Calculated properties

We ran HSE on O4STe (Ima2) and found that its formation energy is -1.1 eV/atom.
When AsIn (P42/mnm) is calculated with HSE, the formation energy is -0.3 eV/atom. In experiments on AsIn (F-43m), the formation enthalpy is -58.6 kJ/mol, or -0.304 eV/atom (298 K).
We ran HSE on IrRuSc2 (Fm-3m) (remark: doubtful: it includes the strain energy of another functional's geometry) and found that its formation energy is -1.0 eV/atom.
When Co3Ru7 (P-6m2) is calculated with GGA-PBEsol, the formation energy is 0.1 eV/atom.
We ran GGA-PBEsol on Hf2MgPt4Zn (R-3m) and found that its formation energy is -0.9 eV/atom.
When Ag3NaS2 (Fd-3m) is calculated with GGA-PBEsol, the formation energy is -0.3 eV/atom.
When BaLiP (P63/mmc) is calculated with r²SCAN, the formation energy is -1.1 eV/atom.
When D024 ZrPd3 (P63/mmc) is calculated with GGA-PBEsol, the formation energy is -0.9 eV/atom. Experimentally, it has a formation enthalpy of -338 kJ/mol.
We ran GGA-PBEsol on ClHLi2 (R-3m) and found that its formation energy is -1.1 eV/atom.
When Cu4In2Al2S6TeSe (P1) is calculated with GGA-PBEsol, the formation energy is -0.6 eV/atom.
When GeMnSc (I4/mmm) is calculated with DFT-LDA (remark: doubtful: it includes the strain energy of another functional's geometry), the formation energy is -0.5 eV/atom.
When a free-standing 2D crystal of Ge6InTe8 (R-3) (1 monolayer) is calculated with rev-vdW-DF2, the formation energy is 0.1 eV/atom.
We ran r²SCAN+D3(BJ) on a free-standing 2D crystal of O5V2 (C2/m) (1 monolayer) and found that its formation energy is -2.4 eV/atom.
When SSeZn2 (I-42d) is calculated with WC (remark: doubtful: it includes the strain energy of another functional's geometry), the formation energy is -0.7 eV/atom.
We ran MS0 on BrHIY (P-3m1) (remark: doubtful: it includes the strain energy of another functional's geometry) and found that its formation energy is -1.6 eV/atom.
When AuInPd (R-3m) is calculated with DFT-LDA (remark: doubtful: it includes the strain energy of another functional's geometry), the formation energy is -0.2 eV/atom.
We ran r²SCAN+D4+SOC on Ag4AlGa3Te12Zn4 (P1) (remark: doubtful: it includes the strain energy of another functional's geometry) and found that its formation energy is -0.4 eV/atom.
We ran r²SCAN+D3(BJ) on Ta3TeSe5 (Cm) and found that its formation energy is -0.8 eV/atom.
When PtPd5 (P-6m2) is calculated with HSE (remark: doubtful: it includes the strain energy of another functional's geometry), the formation energy is 0.0 eV/atom.
When AgAl2Cu9Ni3 (Cm) is calculated with HSE (remark: doubtful: it includes the strain energy of another functional's geometry), the formation energy is 0.0 eV/atom.
We ran GGA-PBEsol on Ir3Mn (P63/mmc) (remark: not the ground state) and found that its formation energy is -0.1 eV/atom.
We ran GGA-PBEsol on Tl2VCl6 (Fm-3m) and found that its formation energy is -1.1 eV/atom.
We ran GGA-PBEsol on Ag8CuSn2 (C2/m) and found that its formation energy is 0.0 eV/atom.
We ran SevenNet-0 (machine-learned potential) on Cu4InPd7 (P-1) and found that its formation energy is -0.2 eV/atom.